When PtPdNiSi3 (space group Pm) is calculated with HISS, the density of states within about 0.4 eV of the Fermi level is 0.205 states/eV per atom. When Y2Sc2InN5 (yttrium scandium indium nitride) (space group Imm2, No. 44) is calculated with AM05, the volume is 12.8 Å³/atom. We ran GAM on C5Si3TiV (space group P3m1, No. 156) and found that its formation energy is 0.22 eV/atom. When Ta4Fe2NiPdSn4 (space group I-4) is calculated with GGA-PBEsol, the formation energy is -0.25 eV/atom. When Au2CdSeSiTe3 (space group P1, No. 1) is calculated with EV93 (remark: doubtful), the hole mass (harmonic mean over directions) is 0.831 m_e. We ran GGA-PBEsol on TiMoPtSi3 (titanium molybdenum platinum silicide) (space group Amm2, No. 38) (uniaxial strain ε = -1.2% along [001]) and found that its density of states within about 0.2 eV of the Fermi level is 0.556 states/eV per atom, its energy relative to the unstrained cell is 0.660 meV/atom and its uniaxial stress, positive in tension is -1.439 GPa. We ran GGA-PBEsol on PbCd2SnSe4 (lead cadmium tin selenide) (space group Pmm2, No. 25) and found that its energy relative to the Pmmm order is -15.50 meV/atom. When quartz-type germanium oxide (uniaxial strain ε = -0.75% along [1-100]) is calculated with r2SCAN meta-GGA, the electron effective mass is 0.41 m_e. We ran r²SCAN+rVV10 on Pb2SeS (space group P4/mmm) (+1.5% shear strain between [001] and [110]) and found that its energy relative to the unstrained cell is 0.360 meV/atom and its shear stress is 0.278 GPa. We ran GGA-PBEsol on Ta2FeIr3 (space group Cmmm) and found that its formation energy is -0.56 eV/atom. We ran r2SCAN meta-GGA on the La-Rh-Pd-Sn compound La2Rh2PdSn3 (space group Amm2, No. 38) ((001) plane strained biaxially by +1%) and found that its calculated band gap is 0.00 eV. When K2NaTa3O9 (potassium sodium tantalum oxide) (space group P-3m1, No. 164) ((0001) plane strained biaxially by -2.4%) is calculated with BLYP, the calculated smallest direct gap is 2.525 eV. We ran SevenNet-l3i5 (machine-learned potential) on hexagonal chromium disilicide (uniaxial strain ε = +1% along [0001]) and found that its volume is 11.9 Å³/atom. In the lab, unstrained CrSi2 (P6422) shows a volume of 12.02 Å³/atom (diffraction). We ran GGA-PBEsol on Co3Ge (space group Cmcm) (spins ferromagnetic) and found that its volume is 10.9 Å³/atom. We ran DFT-LDA on Ni2Se3 (nickel selenide) (space group P21/m, No. 11) and found that its density of states within about 0.2 eV of the Fermi level is 0.711 states/eV per atom. When the Y-Ga compound YGa (space group Cmcm, No. 63) is calculated with GGA-PBEsol, the formation energy is -0.70 eV/atom. When it is measured, the formation enthalpy is -0.74 eV/atom (powder, high-temperature direct synthesis calorimetry). When Sn2VSSe5 (space group P3m1) is calculated with TM, the magnetic moment is 0.11 μB/atom. We ran GGA-PBEsol on Cl6Fr2Te (space group Fm-3m, No. 225) ((110) plane strained biaxially by +1.6%) and found that its median energy of the optical transitions is 6.503 eV, its energy relative to the unstrained cell is 0.773 meV/atom and its mean in-plane stress, positive in tension is 0.297 GPa. We ran rev-vdW-DF2 on massicot (lead monoxide) ((100) plane strained biaxially by +2.4%) and found that its electron effective mass is 0.34 m_e. We ran r²SCAN+SOC on C8H7SbTe2 (space group P21, No. 4) ((001) plane strained biaxially by -1%) and found that its calculated smallest direct gap is 0.728 eV. We ran HSE06 hybrid DFT on Al2AsIn4P3Sb2 (space group R3, No. 146) ((10-10) plane strained biaxially by -0.75%) and found that its calculated band gap is 0.51 eV. When V4FeAl2O (vanadium iron aluminum oxide) (space group P-3m1, No. 164) is calculated with PBEsol+DMFT, the largest lasting moment of a d shell in the paramagnet is 0.509 μB, the largest instantaneous moment of a d shell is 1.925 μB and the mass enhancement of the quasiparticles is 1.502. We ran r2SCAN meta-GGA on CaPbTe2 (space group P4/mmm) and found that its hole mass (harmonic mean over directions) is 0.143 m_e and its median energy of the optical transitions is 2.672 eV. When a sheet of Sb2SeS2 (+1.5% biaxial strain in its plane) is calculated with r2SCAN meta-GGA, the hole mass (harmonic mean over directions) is 0.808 m_e, the energy relative to the unstrained cell is 1.888 meV/atom and the mean in-plane stress, positive in tension is 0.493 N/m.